Calculated properties

According to DFT-LDA, a neutral Ti vacancy in TiZrS2Se2 in P-3m1 (24-atom cell) has a D(E) averaged from about 0.4 eV below to about 0.4 eV above E_F of 0.446 states/eV per atom.

At the GGA-PBEsol level, CaZrSi2 in Amm2, #38 shows a theoretical energy gap of 0.00 eV.

At the GGA-PBE level, a sheet of WTiTe3Se shows a D(E) averaged from about 0.4 eV below to about 0.4 eV above E_F of 0.629 states/eV per atom and a mixing energy relative to isostructural WTiTe4 and WTiSe4 sheets of -14.03 meV atom⁻¹.

According to GGA-PBE, a neutral Ga vacancy (V_Ga) in chalcopyrite CuGaSe2 in I-42d, #122 (32-atom cell, from the pure elements) (remark: doubtful: it includes the strain energy of another functional's geometry) has an E_form of 1.78 eV.

At the PBE+D4 level, Al incorporated on the Si sublattice (Al_Si) (5-fold site) in SrHg2Si2 in Imm2, #44 (under -1.2% of biaxial strain in the (001) plane (on the ordered crystal's own axes), 7.14% Al) shows a D(E) averaged from about 0.4 eV below to about 0.4 eV above E_F of 0.291 states/eV per atom.

According to LAK, the (001) surface of RbF in Fm-3m (10.9 Å film) (remark: doubtful: it includes the strain energy of another functional's geometry) has a surface energy γ of 0.21 J m-2.

At the PBE0@PBE level, the (001) surface of gamma-SnF2 in P41212 (8.2 Å film) shows a CBM depth below vacuum of 1.48 eV.

According to GGA-PBEsol, Al incorporated on the Si sublattice (Al_Si) in 2H-SiC (under -0.5% of biaxial strain in the (0001) plane, 25% Al) (remark: doubtful) has a total magnetic moment per cell of 0.098 μB and a highest spin moment of any atom of 0.042 μB.

According to PET-OMAD-S+D3(BJ) (machine-learned potential), orthorhombic SiS2 in Ibam has a cell volume per atom of 22.2 Å³/atom. In the lab, it shows a volume of 24.96 Å³/atom (diffraction).

According to HSE, an atomically thin sheet of BN in P-6m2, #187 (1 layer) has an IP of 6.66 eV.

At the DFT-LDA level, the (11-20) surface of SnSiGe2 in R3m (4.1 Å film, hydrogen-capped) shows a theoretical direct band gap of 1.932 eV.

At the TPSS level, Au4Pb2AsP2Sb in Cm (remark: doubtful: it includes the strain energy of another functional's geometry) shows an energy relative to the composition-weighted average of Au4Pb2P3Sb and Au4Pb2As3Sb in their Cm forms of -0.690 meV atom⁻¹.

At the GGA-PBE level, an atomically thin sheet of AlIn7Ga4Te2Se10 (remark: doubtful) shows an IP of 5.78 eV.

According to HSE06@PBE, the (11-20) PbSnSSe surface in R3m, #160 (8.5 Å film) has an IP of 4.88 eV.

At the GGA-PBE level, a neutral H interstitial in InGa3P4 in R3m (32-atom cell, from the pure elements) shows an E_form of 1.82 eV.

According to optB88-vdW, Cl substituting for Se in Hf2SeTe3 in P3m1 (1 in 4) (remark: doubtful: it includes the strain energy of another functional's geometry) has a substitution energy E_sub of -0.62 eV.